Calculated properties

Experiment gives BaO (Fm-3m) a highest zone-centre phonon of 146 cm⁻¹ (infrared TO mode).
Task: estimate the PBEsol, harmonic result for rock-salt barium oxide (Fm-3m, cubic).
Answer: lowest Γ-point optical phonon frequency (PBEsol, negative if imaginary) 77 cm⁻¹, ω_max(Γ) (PBEsol, no NAC) 77 cm⁻¹, min ωph(q) over cell-doubling q (PBEsol, < 0 if imaginary) 59 cm⁻¹, PBEsol frequency of the most unstable phonon mode (negative, or 0 if no mode is unstable) 0 cm⁻¹, highest phonon frequency calculated with PBEsol 394 cm⁻¹ and average phonon wavenumber in GGA-PBEsol 153 cm⁻¹

Task: estimate the PBEsol, harmonic result for Ti3Sn2O10 (Cmm2, orthorhombic).
Answer: lowest Γ-point optical phonon frequency (PBEsol, negative if imaginary) -69 cm⁻¹, ω_max(Γ) (PBEsol, no NAC) 769 cm⁻¹, min ωph(q) over cell-doubling q (PBEsol, < 0 if imaginary) -75 cm⁻¹, PBEsol frequency of the most unstable phonon mode (negative, or 0 if no mode is unstable) -75 cm⁻¹ and highest phonon frequency calculated with PBEsol 780 cm⁻¹

Q: What does PBEsol, harmonic give for SrAlGe (P-6m2, hexagonal)?
A: The lowest Γ-point optical phonon frequency (PBEsol, negative if imaginary) is 57 cm⁻¹, the ω_max(Γ) (PBEsol, no NAC) is 356 cm⁻¹, the min ωph(q) over cell-doubling q (PBEsol, < 0 if imaginary) is -19 cm⁻¹, the PBEsol frequency of the most unstable phonon mode (negative, or 0 if no mode is unstable) is -27 cm⁻¹ and the highest phonon frequency calculated with PBEsol is 356 cm⁻¹.